Calculated properties

Mn2Fe3Al4 (space group I4/mmm) was studied in r2SCAN meta-GGA, where its shear modulus of elasticity equals 74 GPa and its Young's modulus E equals 185 GPa.
Within r2SCAN meta-GGA, CaRuO4 (space group I4_1/a) is found to have an E_f of -1.81 eV per atom.
Within r2SCAN meta-GGA, Sc2Se2S (space group C2/m) is found to have a r2SCAN high-frequency relative permittivity of 8.11.
the (101) Hf4NiIr surface (space group I422) was studied in r2SCAN meta-GGA, where its surface energy γ equals 2.02 J/m^2.
Within r²SCAN+rVV10, Gd3AlO6 (space group Cmc21) is found to have a ρ_calc of 7.31 g/cm^3, an E_hull (compound itself excluded from the hull) of 20 meV atom⁻¹ and an atomisation energy per atom of 7.07 eV per atom.
Within r²SCAN+rVV10, hexagonal elpasolite Cs2NaGaF6 is found to have a bulk modulus K of 44 GPa.
Mn2FeCr3O8 (space group R-3m) was studied in r²SCAN+U, where its average volume per atom equals 10.8 A^3/atom.
Within GGA-PBEsol, LaRu4Sb12 (space group Im-3) is found to have an average volume per atom of 23.4 A^3/atom.
Within r2SCAN meta-GGA, the (10-12) YHf2N3 surface (space group P-3m1) is found to have a r2SCAN molecular adsorption energy of H2O of -0.71 eV.
Within r2SCAN meta-GGA, PdSc8In7F48 (space group P-1) is found to have a ρ_calc of 3.78 g/cm^3, an E_hull (compound itself excluded from the hull) of 10 meV atom⁻¹ and an atomisation energy per atom of 4.93 eV per atom.
Within r2SCAN meta-GGA, Zr2RhGe2 (space group C2/m) is found to have a total magnetic moment per atom of 0.00 μB per atom.
cobalt antimony sulfide (space group P2_13) was studied in r²SCAN+rVV10, where its ρ_calc equals 7.20 g/cm^3, its E_hull (compound itself excluded from the hull) equals 18 meV atom⁻¹ and its atomisation energy per atom equals 3.98 eV per atom. In experiments on CoSbS (P213), the density is 7.08 g/cm³ (ullmannite type, 298 K, high-pressure modification, X-ray density).
Within r2SCAN meta-GGA, the (21-30) Ta2Nb surface (space group P-3m1) is found to have a work function of 4.35 eV.
Sr2Ga2O5 (space group Pbca) was studied in an estimate of Ce³⁺'s light (PBEsol ΔSCF and a learned potential's force constants, scaled to measurement), where its est. Ce(III) 5d-to-4f transition energy in emission equals 2.95 eV.
Within r2SCAN meta-GGA, Sr2NiRh3 (space group R-3m) is found to have a ρ_calc of 8.17 g/cm^3, an E_hull (compound itself excluded from the hull) of 10 meV atom⁻¹, an atomisation energy per atom of 4.31 eV per atom and a total DOS at the Fermi energy of 0.84 per eV per atom.
Within r2SCAN meta-GGA, ScMoB4 (space group Immm) is found to have an E_f of -0.74 eV per atom.
Within r²SCAN+rVV10, Sc5Se8 (space group C2/m) is found to have a total magnetic moment per atom of 0.00 μB per atom.
Within HSE06 (on a learned potential's structures, which DFT didn't relax again where its forces were small, with any size correction from that potential's own relaxations, and in HSE06's lattice), LiMg6CrO8 (space group P4/mmm) is found to have a HSE06-calculated migration energy E_m of Cu_i along the easiest route of 2.423 eV.
Hf2Sn (space group I4/mcm) was studied in r2SCAN meta-GGA, where its particle elongation (Gibbs–Wulff construction) equals 1, its equilibrium crystal shape (ECS) flatness equals 1.15, its weighted surface energy γ̄ (Wulff shape) equals 1.583 J/m^2, its formation energy of a 5-nanometer particle equals -0.061 eV per atom and its sphericity of the equilibrium crystal shape equals 0.96.
the (113) CaBe2Ge2-type SrPd2Sb2 surface was studied in r²SCAN+rVV10, where its surface energy γ equals 0.93 J/m^2.
BiOsSb14Te24 (space group Cm) was studied in r²SCAN+rVV10, where its shear modulus of elasticity equals 19 GPa and its Young's modulus E equals 46 GPa.
Within r2SCAN meta-GGA, the (110) Zr4CoAg surface (space group P4/mmm) (slab: large) is found to have an E_ads(F) from r2SCAN of -2.881 eV.
Mn2NbS6 (space group P-31m) was studied in r²SCAN+rVV10, where its bulk modulus K equals 39 GPa.
Sr4CaO5 (space group C2/m) was studied in r2SCAN meta-GGA, where its average volume per atom equals 16.5 A^3/atom.
Within r²SCAN+rVV10, LaRhZn (space group Pnma) is found to have a total magnetic moment per atom of 0.00 μB per atom.
Within r2SCAN meta-GGA, the (010) surface of PuSi (space group Pnma) is found to have a surface energy γ of 1.24 J/m^2.
Dy3SiS2 (space group Immm) was studied in r2SCAN meta-GGA (remark: 4f moments left out), where its total magnetic moment per atom equals 0.00 μB per atom.
Sr2SeBr2 (space group P-3m1) (start: r²SCAN) was studied in G0W0 from r²SCAN, where its smallest vertical quasi-particle gap at the G₀W₀ level with an r²SCAN reference equals 5.79 eV and its energy of the minimum direct gap above E_g in r²SCAN-based G₀W₀ equals 0.38 eV.
Pr3ErO6 (space group R-3) was studied in r2SCAN meta-GGA (remark: 4f moments left out), where its total magnetic moment per atom equals 0.00 μB per atom.
Ag3AsSe3 (space group R3c) was studied in DD-r²SCANH with spin-orbit coupling, where its calculated VBM–CBM gap equals 1.38 eV.
Within DFT-LDA, the (100) Pt2Ge5 surface (space group C2/c) is found to have a surface energy γ of 0.80 J/m^2.
MnRu6Si5 (space group P-3m1) was studied in r2SCAN meta-GGA, where its bulk modulus K equals 266 GPa.